Crystal	Space group	Case	Functional	Result	observed
CaCl4Mg	C2/m	-	PET-OMAD-S+D3(BJ) (machine-learned potential)	G_Hill 12.82 GPa; VRH Young's modulus 32.51 GPa	-
wurtzite OZn	-	-	PBE	G_Hill 41.10 GPa; VRH Young's modulus 111.5 GPa; single-crystal elastic constant C11 188.4 GPa; single-crystal elastic constant C12 107.4 GPa; single-crystal elastic constant C13 93.77 GPa	shear modulus 44.2 GPa, Young's modulus 123.5 GPa (polycrystal, 298 K), C11 210 GPa (single crystal), C12 121.1 GPa (single crystal, 300 K), C13 106.1 GPa (300 K)
L12 CuPt3	Pm-3m	-	PET-OMat-S (machine-learned potential)	G_Hill 67.07 GPa; VRH Young's modulus 182.4 GPa; single-crystal elastic constant C11 273.2 GPa; single-crystal elastic constant C12 187.9 GPa; single-crystal elastic constant C44 90.90 GPa	-
CdCu3O4	Cm	-	PET-OMat-S (machine-learned potential)	G_Hill 16.48 GPa; VRH Young's modulus 47.10 GPa; Poisson's ratio (Hill) 0.429; polycrystalline longitudinal elastic wave velocity vl 4.712 km/s; polycrystalline transverse sound velocity 1.660 km/s; Debye characteristic temperature from elastic data 240.5 K	-
B8OsRu3	Amm2	-	SevenNet-l3i5 (machine-learned potential)	G_Hill 106.9 GPa; VRH Young's modulus 281.8 GPa	-
YMn3Nb3Ge6	P6mm	-	MACE-MPA-0 (machine-learned potential)	G_Hill 76.54 GPa; VRH Young's modulus 191.9 GPa; single-crystal elastic constant C11 212.8 GPa; single-crystal elastic constant C12 80.58 GPa; single-crystal elastic constant C13 78.08 GPa; single-crystal elastic constant C33 275.3 GPa	-
Zn7S4Se3	R3m	-	PET-OMAD-S+D3(BJ) (machine-learned potential)	G_Hill 31.01 GPa; VRH Young's modulus 81.78 GPa; single-crystal elastic constant C11 125.5 GPa; single-crystal elastic constant C12 53.41 GPa; single-crystal elastic constant C13 45.71 GPa; single-crystal elastic constant C33 134.7 GPa	-
Hg3S2Se	P3m1	-	Stillinger-Weber (force field)	G_Hill 22.19 GPa; VRH Young's modulus 59.52 GPa; single-crystal elastic constant C11 95.06 GPa; single-crystal elastic constant C12 48.01 GPa; single-crystal elastic constant C13 44.28 GPa; single-crystal elastic constant C33 97.93 GPa	-
SSeZn2	R3m	-	vdW-DF-C09	G_Hill 23.90 GPa; VRH Young's modulus 64.55 GPa; E − E(P3m1) -1.86 meV/atom	-
PdSnTh	F-43m	-	SevenNet-l3i5 (machine-learned potential)	G_Hill 26.09 GPa; VRH Young's modulus 71.41 GPa; single-crystal elastic constant C11 137.0 GPa; single-crystal elastic constant C12 67.03 GPa; single-crystal elastic constant C44 21.42 GPa; Poisson's ratio (Hill) 0.368	-
h-ScN	P63/mmc	-	PET-MAD-S 1.6 (machine-learned potential)	G_Hill 67.18 GPa; VRH Young's modulus 176.0 GPa; Poisson's ratio (Hill) 0.310	-
Br6K5Rb	C2/m	-	MACE-MPA-0+D3(BJ) (machine-learned potential)	G_Hill 8.07 GPa; VRH Young's modulus 20.93 GPa	-
MgMnSe2	Cm	-	PET-OMat-S+D3(BJ) (machine-learned potential)	G_Hill 13.32 GPa; VRH Young's modulus 36.76 GPa; Poisson's ratio (Hill) 0.380; polycrystalline longitudinal elastic wave velocity vl 4.199 km/s; polycrystalline transverse sound velocity 1.847 km/s; Debye characteristic temperature from elastic data 211.7 K	-
HfSe2	I-42d	-	PBE	G_Hill 5.39 GPa; VRH Young's modulus 12.86 GPa; single-crystal elastic constant C11 13.44 GPa; single-crystal elastic constant C12 -0.73 GPa; single-crystal elastic constant C13 6.38 GPa	-
Cs3Sr	Pm-3m	keeping the Rb3Sr lattice	MACE-MPA-0 (machine-learned potential)	G_Hill 1.97 GPa; VRH Young's modulus 4.90 GPa; single-crystal elastic constant C11 4.72 GPa; single-crystal elastic constant C12 2.43 GPa; single-crystal elastic constant C44 2.83 GPa; Poisson's ratio (Hill) 0.244	-
Sr3Ru2O5Br2	I4/mmm	-	MACE-MPA-0 (machine-learned potential)	G_Hill 24.23 GPa; VRH Young's modulus 64.57 GPa; single-crystal elastic constant C11 119.6 GPa; single-crystal elastic constant C12 60.95 GPa; single-crystal elastic constant C13 39.96 GPa; single-crystal elastic constant C33 78.20 GPa	-